| formula | space group | case | theory | remark | result | expt. |
|---|---|---|---|---|---|---|
| ordered Hf0.75Zr0.25S2 | P-3m1 | neutral Va_S center (site 2 of 4), 36-atom cell, from the pure elements | DFT-PBE | doubtful: it includes the strain energy of another functional's geometry | energy of formation 3.78 eV | - |
| Fe2CoNi | P4/mmm | (110) surface plane, 6.0 Å film | BLYP | - | electronic density of states near the Fermi level (within about 0.2 eV) 0.918 states/eV per atom; spin polarization around the Fermi energy -71.17 %; largest single-site spin moment (m_max) 2.870 μB | - |
| niobium metal | - | film with its surfaces parallel to the (110) planes, about 9 Å thick, with Ta for the outermost Nb | DFT-PBEsol | - | work function φ 4.83 eV | - |
| NbNiAl2 | I-4m2 | Ga_Al center (site 2 of 2), 1 in 18 | PW91 | doubtful: it includes the strain energy of another functional's geometry | ΔE_sub 0.18 eV | - |
| CoNiAl5 | Cm | - | MACE-MPA-0 (machine-learned potential) | - | Voigt–Reuss–Hill shear modulus 30.94 GPa; Young's modulus (Voigt–Reuss–Hill average) 85.11 GPa; polycrystalline Poisson's ratio ν (Hill average) 0.375; polycrystalline longitudinal elastic wave velocity vl 5.982 km/s; transverse acoustic velocity vT in polycrystalline form 2.672 km/s; Debye temperature from elastic wave velocities 374.0 K | - |
| β-zirconium nitride iodide | - | two-dimensional (2D) nanosheet, 2 layers | PBE+D3(BJ) | - | direction-averaged hole mass mh (harmonic mean) 0.466 mₑ | - |
| CdSnPbCl6 | P312 | - | LDA (VWN) | doubtful | direction-averaged hole mass mh (harmonic mean) 0.744 mₑ | - |
| LiPd2AsO4 | P4/nmm | - | SevenNet-0 (machine-learned potential) | - | volume 13.0 Å³/atom | - |
| ordered Si0.875Ge0.125 | P-43m | Sb_Ge center, 1 in 4 | DFT-r2SCAN | - | ΔE_sub 1.08 eV | - |
| GaAl2AsSb2 | P3m1 | (11-20) surface plane, 6.4 Å film | DFT-PBEsol | - | ionization potential 4.89 eV | - |
| Hf2Al3 | Fdd2 | (100) surface plane, 4.7 Å film | PET-OMat-S (machine-learned potential) | - | specific surface energy 1.68 J m⁻² | - |
| wurtzite InN | P63mc | - | DFT-PBE | - | volume 16.0 Å³/atom | volume = 15.39 Å³/atom (diffraction) |
| bismuth antimonide | R3m | (11-20) surface plane, 11.2 Å film | rSCAN | - | ionization potential 4.64 eV | - |
| B2 cesium iodide | - | (110) surface plane, 16.5 Å film | PBE+D3(BJ) | - | E_vac − E_CBM 1.60 eV | CsI (Pm-3m): electron affinity = 0.1 eV |
| ordered W0.25Mo0.75Se2 | P-6m2 | neutral Se_i center, 36-atom cell, from the pure elements | r2SCAN+D3(BJ) | - | energy of formation 2.22 eV | - |
| TiMnZnPb | Pmm2 | (110) surface plane, 7.1 Å film | PET-OMat-S (machine-learned potential) | - | specific surface energy 0.61 J m⁻² | - |
| ordered W0.5Mo0.5S1.5Se0.5 | P3m1 | As_Se center, 1 in 4 | DFT-r2SCAN | doubtful: the moment doesn't fit the electron count, so bands are partly filled on this k-mesh | cell spin magnetic moment 0.611 μB; largest single-site spin moment (m_max) 0.103 μB | - |
| AlPb | C2/m | (100) surface plane, 21.1 Å film | BLYP | - | electronic density of states near the Fermi level (within about 0.2 eV) 0.467 states/eV per atom | - |
| phenacite-type germanium(IV) nitride | - | neutral Va_N center (site 1 of 2), 42-atom cell | DFT-r2SCAN | - | cell spin magnetic moment 1 μB; largest single-site spin moment (m_max) 0.053 μB | - |
| CuPt-ordered Ga2PAs | R3m | (11-20) surface, 4.0 Å film | MACE-MPA-0 (machine-learned potential) | - | specific surface energy 0.58 J m⁻² | - |
| GaAlO3 | R-3 | (0001) surface plane, 8.9 Å film | PBE0@PBE | - | ionization potential 8.24 eV | - |
| boron nitride | P-6m2 | two-dimensional (2D) nanosheet, 2 layers | DFT (LDA) | - | calculated E_gap 4.38 eV | BN (P-6m2): optical gap = 5.83 eV (film, 1 layer, UV-vis absorption) |
| C15 TaV2 | - | neutral Va_V center, 24-atom cell | DFT-r2SCAN | - | electronic density of states near the Fermi level (within about 0.4 eV) 1.132 states/eV per atom | - |
| SnGe2N4 | P2_1/m | neutral Va_Ge center (site 1 of 2), 28-atom cell | r2SCAN+rVV10 | - | cell spin magnetic moment 4 μB; largest single-site spin moment (m_max) 0.657 μB | - |
| elemental silver | - | film with its surfaces parallel to the (0001) planes, about 7 Å thick, with In for the outermost Ag | WC | - | work function φ 3.80 eV | - |
| YSi2 | P6/mmm | neutral Y vacancy, 24-atom cell, Y-rich | PW91 | doubtful: it includes the strain energy of another functional's geometry | energy of formation 3.05 eV | - |
| Mg4SiGe3N8 | P1 | - | PET-OMat-S (machine-learned potential) | - | volume 11.8 Å³/atom | - |
| magnesium metavanadate | C2/m | (110) surface plane, 9.6 Å film | PBE+U | - | ionization potential 7.14 eV | - |
| TiNbCN | P4/mmm | (110) surface plane, 8.8 Å film | WC | - | calculated E_gap 0.00 eV | - |
| InVO3 | Pnma | - | DFT-PBEsol | - | magnetization M 0.39 μB/atom | - |
| Nb3Co8 | C2/m | (100) surface plane, 8.0 Å film | DFT-PBE | - | calculated E_gap 0.00 eV | - |
| YLuAsBi | R3m | (11-20) surface plane, 4.2 Å film | PET-OMAD-S (machine-learned potential) | - | specific surface energy 0.85 J m⁻² | - |